DFT results

When BaPdAl2O5 (I2_12_12_1) is calculated with DFT-r2SCAN, the atomic volume is 14.3 Å^3/atom. When FeRuO4 (I4_1md) is calculated with r²SCAN+U, the atomic volume is 10.5 Å^3/atom. We ran r²SCAN+rVV10 on Ni2Ir2S5 (P-1) and found that its atomic volume is 15.2 Å^3/atom. We ran r²SCAN+rVV10 on ZnPdGa2Te5 (P3m1) and found that its atomic volume is 28.8 Å^3/atom. When Al2C (P63/mmc) (no spin) is calculated with DFT-r2SCAN, the atomic volume is 13.1 Å^3/atom. When BN (Pbam) is calculated with HSE06+D3, the atomic volume is 5.9 Å^3/atom. In experiments on BN (F-43m), the volume is 5.91 Å³/atom (diffraction). We ran DFT-r2SCAN on MnInO3 (Cc) and found that its atomic volume is 11.3 Å^3/atom. When CaLa3Mn2TiNbO12 (P2_1) is calculated with r²SCAN+U, the atomic volume is 12.8 Å^3/atom. We ran r²SCAN+rVV10 on LaCo2As3 (Pbcm) and found that its atomic volume is 17.3 Å^3/atom. When NbNF2 (P2_1/c) is calculated with r²SCAN+rVV10, the atomic volume is 11.8 Å^3/atom. We ran r²SCAN+U on MgV2O3 (I4/mmm) and found that its atomic volume is 9.9 Å^3/atom. We ran DFT-r2SCAN on Y4InN5 (P2/m) and found that its atomic volume is 14.8 Å^3/atom. We ran r²SCAN+rVV10 on Gd2PdAuSe5 (P1) and found that its atomic volume is 23.9 Å^3/atom. When Sc2Ga3N5 (Pmn21) is calculated with DFT-r2SCAN, the atomic volume is 11.8 Å^3/atom. We ran DFT-r2SCAN on Hf3N (P2_1/m) and found that its atomic volume is 17.3 Å^3/atom. We ran r²SCAN+rVV10 on Fr3RaPt2PbSb3 (Pm) and found that its atomic volume is 39.0 Å^3/atom.